Computed values

Compound	Symmetry	Case	experimental value	Method	Remark	Result
PbSn4Te5	I4/mmm	+1% biaxial strain in the (100) plane	-	r2SCAN	-	V/N 33.4 Å^3/atom
beta-Co	-	-	bulk modulus = 182 GPa (300 K)	LDA	doubtful	bulk elastic modulus 321 GPa
RuCoIrPtSi<sub>8</sub>	Pmm2, orthorhombic	-1.2% equibiaxial strain in (001)	-	PBEsol	-	V/N 14.5 Å^3/atom
manganese copper telluride (MnCuTe<sub>2</sub>)	P-3m1, trigonal	-	-	r2SCAN	-	near-Fermi-level density of states (DOS, window half-width ≈ 0.2 eV) 0.328 states/eV per atom; mean Fermi velocity ⟨v<sub>F</sub>⟩ 6.335 10⁵ m/s; spin polarization near the Fermi level 76.46 %; max. atomic spin moment m<sub>s</sub> 4.115 Bohr magnetons
CaAl<sub>2</sub>Si<sub>2</sub>O<sub>8</sub>	P-3c1, trigonal	-	-	PBEsol0	-	calculated band gap E<sub>g</sub> 7.13 eV
ordered InP<sub>0.5</sub>As<sub>0.5</sub>	P-4m2, tetragonal	[110], [001] shear strain component = +1.2%	-	HSE06	-	calculated smallest valence-to-conduction band gap at the same k-point 0.921 eV
Hf<sub>2</sub>ZrGeO<sub>8</sub>	Pm, monoclinic	-	-	HSE06	-	calculated smallest valence-to-conduction band gap at the same k-point 4.759 eV
HfTiTaN3	P3m1	-	-	WC	-	V/N 10.5 Å^3/atom
Ga<sub>2</sub>BiSbSe<sub>3</sub>Te<sub>3</sub>	-	isolated sheet	-	r2SCAN	doubtful	ionisation energy 5.62 eV
Pd<sub>5</sub>BiSn intermetallic	R3m, rhombohedral	-	-	LAK	doubtful: it includes the strain energy of another functional's geometry	ΔH<sub>f</sub> -0.18 eV/atom
HfNiSn half-Heusler	-	-4.5% [111] uniaxial strain	-	PBE	without LO-TO splitting	highest phonon wavenumber at q = 0 (without LO–TO splitting) 251 1/cm
Na3As-type Rb<sub>3</sub>As	P6<sub>3</sub>/mmc, hexagonal	-2% equibiaxial strain in (0001)	-	MACE-MPA-0 (machine-learned potential)	without LO-TO splitting	highest phonon wavenumber at q = 0 (without LO–TO splitting) 109 1/cm
Cu<sub>6</sub>InBi intermetallic	Pmm2, orthorhombic	-	-	PET-OMat-S (machine-learned potential)	-	bulk elastic modulus 90 GPa
ordered AlP<sub>0.25</sub>As<sub>0.75</sub>	Pmm2, orthorhombic	-	-	AM05	-	V/N 22.5 Å^3/atom
AgF	Pm-3m	-1% biaxial strain in the (001) plane	unstrained AgF (Fm-3m): volume = 14.89 Å³/atom (diffraction)	LDA	-	V/N 12.3 Å^3/atom
C<sub>5</sub>Si<sub>7</sub>	P3m1, trigonal	[1-100], [0001] shear strain component = +5.4%	-	PBE	-	near-Fermi-level density of states (DOS, window half-width ≈ 0.4 eV) 0.180 states/eV per atom; strain energy per atom 10.32 meV atom⁻¹; τ 5.033 GPa
Zr<sub>2</sub>CN	P4/mmm, tetragonal	(100) biaxial strain, ε<sub>∥</sub> = +3%, ε<sub>⊥</sub> = 0	-	PET-MAD-S 1.6 (machine-learned potential)	-	lowest zone-centre optic mode frequency (negative when imaginary) 175.0 1/cm
ThNi<sub>2</sub> intermetallic	Fd-3m, cubic	-	-	MACE-MPA-0 (machine-learned potential)	without LO-TO splitting	highest phonon wavenumber at q = 0 (without LO–TO splitting) 192 1/cm
Fe<sub>2</sub>OF<sub>3</sub>	Pmn2<sub>1</sub>, orthorhombic	-	-	PBE	not the ground state	ρ<sub>calc</sub> 4.242 g/cm^3; average nearest-neighbor distance ⟨d<sub>NN</sub>⟩ 2.004 Å; length of lattice vector a 3.108 Å; length of lattice vector b 9.643 Å; unit-cell parameter c 4.824 Å; shortest interatomic distance involving Fe 1.911 Å
AuHgSn8	C222	+1.6% uniaxial strain along [100]	-	LDA	doubtful	near-Fermi-level density of states (DOS, window half-width ≈ 0.2 eV) 0.366 states/eV per atom
titanium nitride (TiN)	-	-	-	PBE	-	near-Fermi-level density of states (DOS, window half-width ≈ 0.2 eV) 0.429 states/eV per atom; mean Fermi velocity ⟨v<sub>F</sub>⟩ 6.953 10⁵ m/s
Zn4SeTe3	Pm	-	-	PBEsol	-	v<sub>t</sub> (polycrystal) 2.077 km s⁻¹; Debye temperature Θ<sub>D</sub> from the average sound velocity 231.8 K
aluminum arsenide (AlAs)	-	-1.5% equibiaxial strain in (001)	unstrained AlAs (F-43m): smallest direct gap = 3.13 eV (Γ point)	PBEsol	-	calculated smallest valence-to-conduction band gap at the same k-point 1.743 eV
ordered Hf<sub>0.75</sub>Zr<sub>0.25</sub>N	C2/m, monoclinic	+3% strain along [010], no Poisson relaxation	-	PBEsol	-	near-Fermi-level density of states (DOS, window half-width ≈ 0.2 eV) 0.318 states/eV per atom; strain energy per atom 14.74 meV atom⁻¹; uniaxial stress σ (positive in tension) 13.44 GPa